Computed values

Formula & Space group & Case & Method & Result & measured \\
\hline
trigonal Cd$_{2}$PbS$_{2}$Te & No. 156 & using the Cd$_{2}$HgS$_{2}$Te cell parameters & TPSSh & calculated lowest direct band-gap energy E$_{dir}$ 1.475 eV & - \\
orthorhombic CaMgSe$_{2}$ & No. 63 & using the CaMgS$_{2}$ cell parameters & HSE06 & calculated lowest direct band-gap energy E$_{dir}$ 3.284 eV & - \\
33R-SiC & - & (11$\bar{2}$0) biaxial strain, ε = -1% & r2SCAN & calculated lowest direct band-gap energy E$_{dir}$ 3.524 eV & unstrained SiC (cubic, F-43m): smallest direct gap = 6.0 eV (300 K) \\
orthorhombic LuIn$_{2}$Ga$_{2}$N$_{5}$ & No. 44 & - & HSE06 & calculated lowest direct band-gap energy E$_{dir}$ 1.774 eV; direction-averaged hole mass m$_{h}$ (harmonic mean) 0.627 m₀ & - \\
SrCaIn4O8 & F-43m & - & HSE06 & calculated lowest direct band-gap energy E$_{dir}$ 3.434 eV & - \\
tetragonal AgInAt$_{4}$ & No. 82 & - & HSE06 & calculated lowest direct band-gap energy E$_{dir}$ 2.148 eV & - \\
hexagonal CaO & No. 194 & - & DD-PBE0 & calculated lowest direct band-gap energy E$_{dir}$ 6.154 eV & CaO (phase not stated): smallest direct gap = 6.88 eV (2 K, at X) \\
Tl3FBr2 & Immm & - & PBEsol & calculated lowest direct band-gap energy E$_{dir}$ 1.804 eV & - \\
wurtzite GaN & No. 186 & [1$\bar{1}$00], [11$\bar{2}$0] shear strain component = +2.25% & PBEsol+D4 & calculated lowest direct band-gap energy E$_{dir}$ 1.917 eV & unstrained GaN (wurtzite, P63mc): band gap = 3.4 eV (optical) \\
tetragonal ordered Ga$_{0.2}$In$_{0.8}$N & No. 87 & - & TPSS & calculated lowest direct band-gap energy E$_{dir}$ 0.979 eV & Ga0.2In0.8N (alloy, P63mc): band gap = 0.98 eV (film, 10 K, photoluminescence) \\
monoclinic Cd$_{3}$Sc$_{3}$Sb$_{3}$SeS$_{2}$ & No. 8 & - & PBE0 & calculated lowest direct band-gap energy E$_{dir}$ 2.001 eV & - \\
tetragonal Cd$_{4}$HgSeTe$_{4}$ & No. 82 & - & PBEsol & calculated lowest direct band-gap energy E$_{dir}$ 0.298 eV & - \\